First-principles data

Q: What does DFT-PBEsol give for ScSbSe2Te (R3m)?
A: The computed min. direct gap is 0.600 eV.

Q: What does DFT (LDA) give for Sr2H3NO6 (No. 189) (remark: doubtful)?
A: The hole effective mass (harmonic mean over directions) is 4.011 m_e.

Task: estimate the PW91 result for LuBa2Cu3O6 (No. 123).
Answer: volume 15.1 A^3/atom
Experiment gives it a volume of 14.55 Å³/atom (diffraction).

Task: estimate the HSE06@PBE result for OsSnO (No. 31) (+2.4% biaxial strain in the (001) plane).
Answer: computed min. direct gap 1.613 eV

Task: estimate the MACE-MPA-0 (machine-learned potential) result for SiCO4 (No. 125).
Answer: lowest zone-centre optic mode frequency (negative when imaginary) -99.30 cm-1

Q: What does DFT-r2SCAN give for Ge6SSe3Te2 (No. 12)?
A: The E_form is -0.07 eV/atom.

Task: estimate the MACE-MPA-0 (machine-learned potential) result for Ni3Cu3Sn2 (No. 25) (+1% biaxial strain in the (001) plane).
Answer: E_strain 1.572 meV per atom and mean biaxial stress (tension positive) 1.824 GPa

Task: estimate the DFT-PBE result for NbSiC2 (No. 186).
Answer: DOS within ~0.2 eV of EF 0.424 states/eV per atom

Task: estimate the DFT-PBEsol result for Rb5Cl3Br2 (Immm) (+0.5% biaxial strain in the (001) plane).
Answer: E_strain 0.013 meV per atom and mean biaxial stress (tension positive) 0.134 GPa

Task: estimate the DFT-PBEsol result for Y3TaO7 (No. 63) (at 8 GPa).
Answer: hole effective mass (harmonic mean over directions) 1.820 m_e

Task: estimate the DFT-PBEsol result for a sheet of WTe2.
Answer: CBM depth below vacuum 3.51 eV

Q: What does DFT-PBEsol give for AgIn2 (No. 12)?
A: The D_calc is 8.658 g/cm3, the ⟨dNN⟩ is 2.861 Å, the lattice parameter a is 5.655 Å, the b is 3.380 Å, the cell length c is 6.774 Å and the conventional unit cell angle β is 90.20 °.